DFT results

When UO (Fm-3m) is measured, the volume is 14.89 Å³/atom (diffraction). Calculations on rock salt UO with DFT (PBEsol) yield a volume of 13.7 Å³/atom.

With PBE0, we obtain for Ba2BiFeS5 [Pnma] a Debye temperature of 219 K.

When Sn (Fd-3m) is measured, a = 6.46 Å (gray tin, diamond, 298 K). With B3LYP, we obtain for gray tin (Sn) a lattice constant a of 6.673 Å.

In experiments on CsErZnTe3 (Cmcm), the band gap is 2.12 eV (orthorhombic, approximate). With r²SCANh, we obtain for CsErZnTe3 [No. 63] (lattice parameters and atomic positions from r2SCAN+rVV10) (remark: 4f levels left out) a computed band gap of 2.23 eV.

Calculations on SiB6 [Pm-3m] with hybrid DFT (HSE06) (remark: from a calculation that gave no moduli) yield an elastic constant C11 of 437 GPa, an elastic constant C12 of 21.0 GPa, an elastic constant C13 of 21.0 GPa, an elastic constant C33 of 437 GPa, an elastic constant C44 of -11.3 GPa and an elastic constant C66 of -11.3 GPa.

As measured, Ca3Al2Si3O12 (Ia-3d) has a static permittivity of 8.53 (grossular, 298 K). Calculations on grossular garnet Ca3Al2Si3O12 with DFT (PBEsol) yield a static dielectric constant of 9.2.

With revTPSS, we obtain for PtSe2 [No. 164] a formation energy of -0.33 eV/atom.

With RPBE, we obtain for Pb2Nb2O3(SeO3)4 [No. 15] a formation energy of -1.34 eV/atom.